{"formula": "NbWTa2S6Se2", "sg": "Pm", "xc": "PBE+D3(BJ)", "computed energy gap [eV]": 0.00}
{"formula": "rutile-type silica(100)", "case": "film thickness 10.5 Å", "xc": "vdW-DF-cx", "computed energy gap [eV]": 4.78, "experimental value": "bulk SiO2 (P42/mnm): optical gap 8.75 eV (single crystal, 290 K, optical absorption threshold)"}
{"formula": "WMoAl10", "sg": "P312", "case": "Si dopant on an Al site (site 5 of 5), 1/30 substitution", "xc": "DFT-PBEsol", "remark": "doubtful: it includes the strain energy of another functional's geometry", "ΔE_sub [eV]": 0.05}
{"formula": "α-quartz beryllium fluoride", "case": "S dopant on a F site, 1/18 substitution", "xc": "DFT (r2SCAN)", "total spin moment per cell [μB]": 1, "largest atomic spin magnetic moment [μB]": 0.557}
{"formula": "rock-salt LiBr", "sg": "Fm-3m", "xc": "PET-MAD-S 1.6 (machine-learned potential)", "bulk elastic modulus [GPa]": 28, "experimental value": "bulk modulus 23.8 GPa (NaCl structure, 298 K, adiabatic)"}
{"formula": "Sc3CoC4(010)", "sg": "Immm", "case": "film thickness 8.6 Å", "xc": "DFT-PBE", "WF [eV]": 4.03}
{"formula": "HfTiO4 (hafnium titanate)", "sg": "I-4m2", "case": "In dopant on a Hf site, 1/5 substitution", "xc": "vdW-DF-cx", "remark": "doubtful: it includes the strain energy of another functional's geometry", "ΔE_sub [eV]": 8.18}
{"formula": "Al2PAs", "sg": "R3m", "case": "(11-20) surface, 7.9 Å film", "xc": "PET-OMAD-S+D3(BJ) (machine-learned potential)", "surface energy γ [J/m2]": 1.14}
{"formula": "In2Al5Ga3N10", "sg": "Pm", "xc": "DFT-PBEsol", "CBM effective mass [m_e]": 0.27}
{"formula": "Na2AuSn", "sg": "F-43m", "case": "neutral Au-on-Na antisite (next to 4 Na and 4 Sn), 32-atom cell, from the pure elements", "xc": "DFT-PBEsol", "defect formation energy [eV]": -0.21}
{"formula": "Y7InO12", "sg": "Pm", "xc": "revTPSS", "remark": "doubtful: it includes the strain energy of another functional's geometry", "ΔE_mix vs. P21/m Y2O3 and P21/m In2O3 [meV per atom]": 14.85}
{"formula": "GeBiSbS4", "sg": "R3m", "case": "neutral Bi antisite on the Ge site, 28-atom host supercell, chemical potentials taken from the elemental phases", "xc": "rev-vdW-DF2", "defect formation energy [eV]": 0.01}
{"formula": "HfZr2TiO8", "sg": "C222", "case": "vanadium dopant on a Zr site, 25% V doping", "xc": "DFT-PBE", "computed largest eigenvalue gap in the neighborhood of the Fermi level [eV]": 1.958, "computed energy separation between the highest filled and lowest empty states [eV]": 0.470}
{"formula": "LiAgTa2O6", "sg": "R3", "case": "neutral Ta vacancy (site 2 of 2), 40-atom host supercell, chemical potentials taken from the elemental phases", "xc": "DFT-PBE", "remark": "doubtful: it includes the strain energy of another functional's geometry", "defect formation energy [eV]": 12.95}
{"formula": "Y3AlN4(11-20)", "sg": "R-3m", "case": "film thickness 6.7 Å", "xc": "DFT-PBE", "ionization potential [eV]": 2.98}
{"formula": "CaSnSiO5", "sg": "C2/c", "xc": "DFT-PBEsol", "E_form [eV per atom]": -2.62}
{"formula": "M-type yttrium tantalate", "case": "Zr dopant on an Y site, 1/4 substitution", "xc": "DFT (r2SCAN)", "total spin moment per cell [μB]": 1}
{"formula": "Ga3AlN4", "sg": "P3m1", "case": "S dopant on a N site (site 3 of 4), 1/16 substitution", "xc": "DFT-PBE", "unit-cell edge length a [Å]": 3.243, "unit cell dimension c [Å]": 10.57, "avg. dopant–NN distance (4 neighbors) [Å]": 2.287, "change in cell volume per atom [%]": 4.710}
{"formula": "IrCoAl2", "sg": "P4/mmm", "case": "Ga dopant on an Al site, 25% Ga doping", "xc": "r2SCAN+rVV10", "remark": "doubtful: the average over energy may be far from the value at the Fermi level itself, and can even change the other way", "electronic DOS in a window of about ±0.4 eV centered on the Fermi energy [states/eV per atom]": 0.235}
{"formula": "eta-AuSn4", "sg": "Ccce", "xc": "DFT-PBE", "volume per atom [A^3/atom]": 26.2, "experimental value": "AuSn4 (Aea2): volume 24.84 Å³/atom (diffraction)"}
{"formula": "BN", "sg": "P-6m2", "case": "neutral B vacancy (site 2 of 2), 36-atom cell, N-rich", "xc": "optB88-vdW", "remark": "doubtful: it includes the strain energy of another functional's geometry", "defect formation energy [eV]": 7.08}
{"formula": "Hg2PBr", "sg": "R3m", "case": "two-dimensional structure, 1 monolayer", "xc": "PBE+D3(BJ)", "remark": "doubtful", "WF [eV]": 3.86}
{"formula": "GeBrI", "sg": "P3m1", "case": "two-dimensional structure, 2-layer", "xc": "rev-vdW-DF2", "computed energy gap [eV]": 1.90}
{"formula": "In4As3P", "sg": "P-43m", "case": "Ge dopant on an As site, 1/12 substitution", "xc": "LAK", "computed largest eigenvalue gap in the neighborhood of the Fermi level [eV]": 0.462, "computed energy separation between the highest filled and lowest empty states [eV]": 0.000}
{"formula": "CdPdO2", "sg": "Pmna", "xc": "DFT (LDA)", "remark": "doubtful: it includes the strain energy of another functional's geometry", "E_form [eV per atom]": -0.94}
{"formula": "CaGaAl2As(11-20)", "sg": "P3m1", "case": "film thickness 4.2 Å", "xc": "DFT-PBE", "ionization potential [eV]": 4.20}
{"formula": "GaAl2As3(11-20)", "sg": "P3m1", "case": "film thickness 4.0 Å", "xc": "HSE06@PBE", "computed lowest direct bandgap [eV]": 2.628}
{"formula": "GaAlNP", "sg": "P3m1", "case": "Pb dopant on a Ga site, 1/9 substitution", "xc": "PET-OMat-S (machine-learned potential)", "ΔE_sub [eV]": 1.26}
{"formula": "InN", "sg": "F-43m", "case": "(110) surface, 3.6 Å film", "xc": "DFT-PBE", "CBM depth below vacuum [eV]": 4.30, "experimental value": "InN (P63mc): electron affinity 5.8 eV (approximate)"}
{"formula": "TiWCr2C2(110)", "sg": "P4mm", "case": "film thickness 4.3 Å", "xc": "DFT-PBEsol", "remark": "doubtful", "WF [eV]": 4.43}
{"formula": "Ni3Al5", "sg": "P4/mmm", "case": "neutral interstitial H, supercell of 32 atoms, under aluminum-rich conditions", "xc": "DFT-PBEsol", "defect formation energy [eV]": 0.72}
{"formula": "YNi2B2C", "sg": "I4/mmm", "xc": "PBE+rVV10L", "remark": "doubtful: it includes the strain energy of another functional's geometry", "E_form [eV per atom]": -0.54}